DFT results

compound & space group & system & theory & remark & result & experiment \\
\hline
cubic Mo$_{3}$TiN$_{4}$ & Pm$\bar{3}$m & - & PBE & - & E$_{f}$ -0.52 eV atom⁻¹ & - \\
GaSb & - & (001) biaxial strain, ε = -3.6% & PBE & - & V/N 28.7 Å³/atom & - \\
antifluorite Na$_{2}$S & Fm$\bar{3}$m & pressure: 1.5 GPa & PBE & - & V/N 22.6 Å³/atom & Na2S (Fm-3m) at ambient pressure: volume = 23.39 Å³/atom (diffraction) \\
MgGeO3 & R-3c & - & MACE-MPA-0+D3(BJ) (machine-learned potential) & - & Voigt–Reuss–Hill shear modulus 62.80 GPa; VRH Young's modulus 159.3 GPa; C11 258.6 GPa; C12 105.5 GPa; C13 47.57 GPa; C33 161.0 GPa & - \\
ScAlN2 & P3m1 & - & LDA & doubtful & CBM effective mass 0.79 m₀ & - \\
tetragonal NbTaW$_{2}$ & P4/mmm & - & PET-OMAD-S (machine-learned potential) & - & E$_{f}$ -0.05 eV atom⁻¹ & - \\
rock-salt BaTe & Fm$\bar{3}$m & - & PBEsol & - & V/N 41.9 Å³/atom & volume = 42.62 Å³/atom (diffraction) \\
cubic TlLi$_{2}$Sb & Fm$\bar{3}$m & - & PBE0@PBE & - & calculated band-gap energy 0.96 eV & - \\